Calculated properties

Formula & Symmetry & System & Method & Remark & Result & experiment \\
\hline
Li$_3$SbNi$_2$O$_6$(010) surface & C2/m, monoclinic & 13.4 Å film & LDA+U & - & max. atomic spin moment m$_s$ 1.691 μB & - \\
Sc2CuGa2 & P4/mbm & neutral Sc-on-Ga antisite, 30-atom cell, from the pure elements & GGA-PBEsol & - & E$_{form}$ 1.75 eV & - \\
PdF$_3$ & R$\bar{3}$c, rhombohedral & - & r²SCAN & - & lattice constant a 5.044 Å; c 14.22 Å & a = 5.009, c = 14.118 Å (diffraction) \\
Cu3Au-type NbIr$_3$ & - & Mg$_\text{Ir}$ center, 8.33% Mg & vdW-DF & - & electronic density of states near the Fermi level (within about 0.4 eV) 0.538 states/eV per atom & - \\
Ba2PtZn3Ga4 & P-4m2 & Ag substituting for Pt, 1 in 4 & r2SCAN+SOC & doubtful: it includes the strain energy of another functional's geometry & energy of substitution 1.16 eV & - \\
PdCuIn$_4$ & I422, tetragonal & - & HISS & - & electronic density of states near the Fermi level (within about 0.4 eV) 0.325 states/eV per atom & - \\
VO(11$\bar{2}$0) surface & R$\bar{3}$m, rhombohedral & 7.9 Å film & r²SCAN & doubtful & average nearest-neighbor distance 2.103 Å; separation of the film's two opposite outermost atomic planes 7.156 Å; minimum nearest-neighbour distance 2.100 Å & - \\
Y4Ir2Pd & R-3m & (10-11) surface, 4.1 Å film & GGA-PBEsol & - & E$_{surf}$ 1.27 J m-2 & - \\
TiV$_2$Ru & F$\bar{4}$3m, cubic & neutral Va$_\text{Ti}$ center, 32-atom cell & MGGAC & - & electronic density of states near the Fermi level (within about 0.4 eV) 1.182 states/eV per atom & - \\
GaAl3B2P6 & C2 & Si substituting for P (next to 2 Al and 2 B), 1 in 18 & TASK & - & M$_{tot}$ per cell 0.986 μB; max. atomic spin moment m$_s$ 0.184 μB & - \\
CsMnO$_6$At & P312, trigonal & neutral Cu$_\text{i}$ center, 27-atom cell & r²SCAN & - & greatest distance moved by any host atom 0.274 Å & - \\
Ti$_2$MoGe$_2$Si$_4$(001) surface & C222, orthorhombic & 13.1 Å film & HSEsol & - & computed band-gap energy 0.00 eV & - \\
RhF3 & Fd-3m & neutral F vacancy, 32-atom cell, F-rich & r2SCAN+D3(BJ) & - & E$_{form}$ 4.36 eV & - \\
Pu2Pt & Pnma & (001) surface, 9.2 Å film & HSE & - & electronic density of states near the Fermi level (within about 0.2 eV) 0.554 states/eV per atom; spin polarization near the Fermi level 45.91 %; max. atomic spin moment m$_s$ 5.075 μB & - \\
Ca$_3$Pd$_2$In$_3$Ge & P31m, trigonal & neutral In$_\text{Ca}$ center, 27-atom cell, from the pure elements & MACE-MPA-0 (machine-learned potential) & - & E$_{form}$ 1.20 eV & - \\
W$_3$MoS$_3$Te$_5$ & P1, triclinic & Cl$_\text{S}$ center (site 3 of 3), 1 in 6 & GAM & doubtful: it includes the strain energy of another functional's geometry & energy of substitution 1.02 eV & - \\
SnPtO$_4$ & - & Ge$_\text{Sn}$ center in a sheet, 25% Ge & HSEsol & - & IP 8.70 eV & - \\
A15 V$_3$Ge & - & Sn$_\text{V}$ center, 1 in 24 & OFR2 & - & electronic density of states near the Fermi level (within about 0.4 eV) 0.948 states/eV per atom & - \\
Na3LiWO5 & P-1 & neutral W-on-Na antisite (site 2 of 3), 40-atom cell, from the pure elements & r²SCAN & - & E$_{form}$ 5.12 eV & - \\
Sr$_2$AuIn$_7$ & P4mm, tetragonal & neutral In$_\text{Sr}$ center (next to 4 Au and 12 In), 30-atom cell, from the pure elements & HSE & doubtful: it includes the strain energy of another functional's geometry & E$_{form}$ 2.39 eV & - \\
SnS & Cmc2$_1$, orthorhombic & freestanding sheet, 2 layers & r2SCAN+rVV10 & - & IP 4.90 eV & SnS (Pnma): ionisation energy 4.71 eV (single crystal, 300 K, XPS) \\
CuSn$_2$(001) surface & Pnma, orthorhombic & 5.9 Å film & HISS+SOC & - & E$_{vac}$ − E$_F$ 4.53 eV & - \\
BaSrPBr & R3m, rhombohedral & neutral V$_\text{Sr}$ center, 28-atom cell & r²SCAN & - & M$_{tot}$ per cell 2 μB; max. atomic spin moment m$_s$ 0.238 μB & - \\
FeNi$_5$As & P4/mmm, tetragonal & - & PBEsol+DMFT & - & largest persistent d-electron local moment in the paramagnet 2.695 μB; largest instantaneous d-shell magnetic moment 2.865 μB & - \\